First-principles data

| compound | space group | system | method | V/N [Å³/atom] | lab value |
|---|---|---|---|---|---|
| CoCu | P4/mmm | 3 + 3 superlattice | EAM (force field) | 12 | - |
| In2AlAs3 | P3m1 | - | DFT (PBEsol) | 26 | - |
| yttrium hafnium carbide YHfC<sub>4</sub> | Pmmm | - | DFT (PBEsol) | 10 | - |
| kesterite-type copper zinc tin sulphide | - | - | PET-MAD-S 1.6 (machine-learned potential) | 20 | volume = 20.02 Å³/atom (293 K, diffraction) |
| magnesium zinc arsenide Mg<sub>2</sub>ZnAs<sub>2</sub> | P-4m2 | - | PET-OMat-S (machine-learned potential) | 20 | - |
| tungsten molybdenum selenide WMoSe<sub>4</sub> | P-6m2 | - | DFT-LDA | 19 | - |
| nickel palladium germanide NiPdGe<sub>2</sub> | Pmn2<sub>1</sub> | 2 + 2 superlattice | MACE-MPA-0 (machine-learned potential) | 15 | - |
| Au-Ag-In-Sn compound AuAgInSn | Pmm2 | 1 + 1 superlattice | DFT (PBEsol) | 22 | - |